YPtGe (space group No. 216) by SCAN → atomic volume 21.6 Å3/atom
CoSe (cobalt(II) selenide) (space group No. 194) by SevenNet-l3i5 (machine-learned potential) → atomic volume 14.6 Å3/atom; vs expt.: volume 15.12 Å³/atom (diffraction)
h-tungsten(VI) oxide (space group No. 191) by PET-OMat-S (machine-learned potential) → atomic volume 15.7 Å3/atom; vs expt.: volume 14.99 Å³/atom (diffraction)
PbCd$_{5}$Se$_{2}$S$_{3}$Te (space group No. 8) by DFT-PBE → atomic volume 30.7 Å3/atom
BN (boron nitride) (space group No. 187) by rev-vdW-DF2 → atomic volume 8.8 Å3/atom; vs expt.: BN (F-43m): volume 5.91 Å³/atom (diffraction)
wurtzite CdO (space group P63mc) by SevenNet-0 (machine-learned potential) → atomic volume 17.0 Å3/atom; vs expt.: CdO (Fm-3m): volume 12.95 Å³/atom (diffraction)
BaCa$_{2}$F$_{6}$ (space group No. 12) by PET-MAD-S 1.6+D3(BJ) (machine-learned potential) → atomic volume 15.3 Å3/atom
BiSb (space group R3m) by DFT-PBEsol → atomic volume 32.0 Å3/atom
K$_{4}$Ag$_{2}$SbAs (space group No. 38) by DFT-PBE → atomic volume 33.2 Å3/atom
Cd2SSe (space group R-3m) by DFT-PBEsol → atomic volume 21.0 Å3/atom
MoW$_{5}$CoIr (space group No. 25) by DFT-PBE → atomic volume 15.4 Å3/atom
Nb$_{4}$NiSi (space group No. 124) by SevenNet-0 (machine-learned potential) → atomic volume 16.2 Å3/atom